First-principles data

With r2SCAN meta-GGA, we obtain for In on the Al site in MoCuAl$_{2}$ (P4/mmm) (x_In = 12.5%) an a-axis lattice constant of 4.029 Å, a lattice parameter c of 3.542 Å, an average nearest-neighbor distance at the 12-coordinate dopant site of 2.785 Å and a volumetric strain based on volume per atom of 2.984 %.

Calculations on Ge on the Ga site (site 1 of 8) in Ga$_{8}$P$_{2}$As$_{3}$Sb$_{3}$ (Pm) (1 out of 16) with r2SCAN meta-GGA yield an a-axis lattice constant of 8.218 Å, a b-axis lattice constant of 4.123 Å, a lattice parameter c of 11.58 Å, an average nearest-neighbor distance at the 4-coordinate dopant site of 2.567 Å and a volumetric strain based on volume per atom of 0.879 %.

Calculations on Cd on the Al site in Ga$_{3}$AlSb$_{4}$ (Pm) (1 out of 4) with r2SCAN meta-GGA yield an a-axis lattice constant of 7.185 Å, a b-axis lattice constant of 4.325 Å, a lattice parameter c of 7.523 Å, an average nearest-neighbor distance at the 4-coordinate dopant site of 2.765 Å and a volumetric strain based on volume per atom of 0.796 %.

With HSE06 hybrid DFT, we obtain for P on the O site (3-fold site) in CaMgAsO$_{4}$F (C2/c) (x_P = 6.25%) an a-axis lattice constant of 6.769 Å, a b-axis lattice constant of 9.045 Å, a lattice parameter c of 7.223 Å, an average distance from the dopant site to its nearest neighbor of 2.191 Å and a volumetric strain based on volume per atom of 4.239 %.

With r2SCAN meta-GGA, we obtain for Al3B2As5 (I-4m2) an a-axis lattice constant of 3.728 Å and a lattice parameter c of 27.31 Å.

With r2SCAN meta-GGA, we obtain for Pt$_{3}$AuSb$_{8}$ (R-3) an a-axis lattice constant of 9.275 Å, a lattice parameter c of 11.38 Å, a density ρ of 10.32 g/cm^3, a mean nearest-neighbor separation of 2.702 Å and a shortest interatomic distance of 2.689 Å.

With GGA-PBEsol, we obtain for DyMn$_{2}$Ge$_{2}$ (I4/mmm) an a-axis lattice constant of 3.904 Å, a lattice parameter c of 10.59 Å, a density ρ of 8.593 g/cm^3, a mean nearest-neighbor separation of 2.518 Å and a shortest interatomic distance of 2.387 Å. As measured, it has a = 3.98, c = 10.837 Å (ThCr2Si2 type, powder, X-ray diffraction).

Calculations on N on the C site in Si$_{4}$C (C2) (1 out of 8) with r2SCAN meta-GGA yield an a-axis lattice constant of 10.98 Å, a b-axis lattice constant of 4.978 Å, a lattice parameter c of 7.835 Å, an average nearest-neighbor distance at the 4-coordinate dopant site of 1.960 Å and a volumetric strain based on volume per atom of -0.515 %.

Calculations on As on the P site in Cu$_{3}$PS$_{4}$ (I-42m) (1 out of 4) with r2SCAN meta-GGA yield an a-axis lattice constant of 5.207 Å, a lattice parameter c of 10.25 Å, an average nearest-neighbor distance at the 4-coordinate dopant site of 2.237 Å and a volumetric strain based on volume per atom of 1.410 %.

With GGA-PBEsol, we obtain for Zn on the Cu site (site 2 of 2) in Cu$_{4}$NiSi$_{2}$S$_{7}$ (P1) (1 out of 8) an a-axis lattice constant of 5.218 Å, a b-axis lattice constant of 6.260 Å, a lattice parameter c of 8.112 Å, an average nearest-neighbor distance at the 4-coordinate dopant site of 2.319 Å and a volumetric strain based on volume per atom of 0.939 %.

Calculations on Pb substituting for Si in YRuPdSi2 (I-4m2) (1 in 10) with r2SCAN meta-GGA yield an a-axis lattice constant of 4.093 Å, a lattice parameter c of 10.22 Å, an average nearest-neighbor distance at the 5-coordinate dopant site of 2.656 Å and a volumetric strain based on volume per atom of 3.601 %.

Calculations on corundum-type In$_{2}$S$_{3}$ with GGA-PBEsol yield an a-axis lattice constant of 6.573 Å and a lattice parameter c of 17.61 Å. Experimentally, it has a = 6.561, c = 17.57 Å (diffraction).

With r2SCAN meta-GGA, we obtain for Hf on the Zr site in ZrS (P4/nmm) (1 out of 16) an a-axis lattice constant of 3.593 Å, a lattice parameter c of 5.559 Å, an average nearest-neighbor distance at the 6-coordinate dopant site of 2.652 Å and a volumetric strain based on volume per atom of -0.256 %.

With r2SCAN meta-GGA, we obtain for Hf on the Y site in YScAg$_{4}$ (P4/mmm) (1 out of 4) an a-axis lattice constant of 3.604 Å, a lattice parameter c of 9.020 Å, an average nearest-neighbor distance at the 10-coordinate dopant site of 2.956 Å and a volumetric strain based on volume per atom of -1.842 %.

Calculations on As on the N site (site 2 of 4) in Ga$_{5}$Al$_{3}$N$_{4}$P$_{4}$ (R3m) (1 out of 12) with r2SCAN meta-GGA yield an a-axis lattice constant of 3.549 Å, a lattice parameter c of 69.90 Å, an average nearest-neighbor distance at the 4-coordinate dopant site of 2.433 Å and a volumetric strain based on volume per atom of 2.871 %.

With r2SCAN meta-GGA, we obtain for Se on the Nb site in double perovskite Sr$_{2}$AlNbO$_{6}$ (1 out of 4) an a-axis lattice constant of 7.763 Å, an average nearest-neighbor distance at the 6-coordinate dopant site of 1.926 Å and a volumetric strain based on volume per atom of -0.935 %.

Calculations on Sc$_{2}$HfPd$_{3}$Ge$_{3}$ (Amm2) with r2SCAN meta-GGA yield an a-axis lattice constant of 3.867 Å, a b-axis lattice constant of 11.70 Å, a lattice parameter c of 6.772 Å, a density ρ of 8.733 g/cm^3, a mean nearest-neighbor separation of 2.645 Å and a shortest interatomic distance of 2.561 Å.

With GGA-PBEsol, we obtain for PtFe (Pmma) an a-axis lattice constant of 4.335 Å, a b-axis lattice constant of 2.680 Å, a lattice parameter c of 4.602 Å, a density ρ of 15.58 g/cm^3, a mean nearest-neighbor separation of 2.618 Å and an average bond length from Pt to its 12 closest atoms of 2.670 Å. Measurements on PtFe (tetraferroplatinum, P4/mmm) find a density of 15.07 g/cm³.

Calculations on a (100) film of CaPd$_{4}$In$_{2}$ (thickness t ≈ 8 Å (ordered-cell indices)) with GGA-PBEsol yield an a-axis lattice constant of 7.948 Å, a b-axis lattice constant of 8.540 Å, a mean nearest-neighbor separation of 2.741 Å and a z$_{max}$ − z$_{min}$ of the atomic positions of 6.486 Å.

With r²SCAN+rVV10, we obtain for SnGeSe$_{2}$ (P2$_{1}$/m) an a-axis lattice constant of 9.083 Å, a b-axis lattice constant of 3.967 Å, a lattice parameter c of 11.34 Å, a density ρ of 5.677 g/cm^3, a mean nearest-neighbor separation of 2.625 Å and a β (conventional cell) of 90.58 °.

With HSE06 hybrid DFT, we obtain for MgHg$_{2}$ZnTe$_{4}$ (P-4m2) an a-axis lattice constant of 4.548 Å, a lattice parameter c of 12.87 Å, a density ρ of 6.248 g/cm^3, a mean nearest-neighbor separation of 2.763 Å and an average bond length from Zn to its 4 closest atoms of 2.693 Å.

Calculations on S substituting for As (next to 2 Al and 2 Ga) in Ga3AlAs4 (P-4m2) (1 in 16) with r2SCAN meta-GGA yield an a-axis lattice constant of 4.024 Å, a lattice parameter c of 11.27 Å, an average nearest-neighbor distance at the 4-coordinate dopant site of 2.466 Å and a volumetric strain based on volume per atom of 0.047 %.

With HSE06 hybrid DFT, we obtain for Cu on the Ge site in α-cristobalite GeO$_{2}$ (P4$_{1}$2$_{1}$2) (1 out of 8) an a-axis lattice constant of 5.087 Å, a lattice parameter c of 7.216 Å, an average nearest-neighbor distance at the 4-coordinate dopant site of 1.801 Å and a volumetric strain based on volume per atom of -0.336 %.

Calculations on Sn substituting for Bi in In2PBi (I-42d) (1 in 8) with r2SCAN meta-GGA yield an a-axis lattice constant of 6.363 Å, a lattice parameter c of 12.41 Å, an average nearest-neighbor distance at the 4-coordinate dopant site of 2.815 Å and a volumetric strain based on volume per atom of -0.415 %.

With r²SCAN+D3(BJ), we obtain for SnSSe (P6$_{3}$mc) an a-axis lattice constant of 3.745 Å and a lattice parameter c of 12.14 Å.

Calculations on S on the O site in K$_{5}$PtAuO$_{2}$ (P4/mmm) (x_S = 25%) with r2SCAN meta-GGA yield an a-axis lattice constant of 5.468 Å, a lattice parameter c of 9.419 Å, an average distance from the dopant site to its nearest neighbor of 2.287 Å and a volumetric strain based on volume per atom of 10.83 %.

With HSE06 hybrid DFT, we obtain for Nb on the Ge site in Fr$_{2}$GeP$_{2}$ (Ibam) (x_Nb = 10%) an a-axis lattice constant of 7.796 Å, a b-axis lattice constant of 14.63 Å, a lattice parameter c of 6.418 Å, an average nearest-neighbor distance at the 4-coordinate dopant site of 2.427 Å and a volumetric strain based on volume per atom of 0.357 %.

With r²SCAN+D3(BJ), we obtain for Se on the S site (site 6 of 8) in Hf$_{2}$ZrTaS$_{8}$ (Cm) (1 out of 16) an a-axis lattice constant of 24.38 Å, a b-axis lattice constant of 3.569 Å, a lattice parameter c of 6.202 Å, an average nearest-neighbor distance at the 3-coordinate dopant site of 2.644 Å and a volumetric strain based on volume per atom of 0.874 %.

With GGA-PBEsol, we obtain for Bi on the Si site in naquite (FeSi) (1 out of 16) an a-axis lattice constant of 4.462 Å, an average nearest-neighbor distance at the 13-coordinate dopant site of 2.670 Å and a volumetric strain based on volume per atom of 4.027 %.

With r2SCAN meta-GGA, we obtain for Ba₂LaRuO₆ (P1̄) (remark: not the ground state) an a-axis lattice constant of 6.024 Å, a b-axis lattice constant of 6.026 Å and a lattice parameter c of 6.060 Å.

With r2SCAN meta-GGA, we obtain for In$_{3}$GaAl$_{4}$As$_{8}$ (Pm) an a-axis lattice constant of 8.246 Å, a b-axis lattice constant of 4.122 Å and a lattice parameter c of 12.38 Å.

Calculations on Sr$_{3}$AsSb (Pmmn) with HSE06 hybrid DFT yield an a-axis lattice constant of 4.765 Å, a b-axis lattice constant of 7.673 Å, a lattice parameter c of 9.755 Å, a density ρ of 4.279 g/cm^3, a mean nearest-neighbor separation of 3.173 Å and a shortest interatomic distance of 3.156 Å.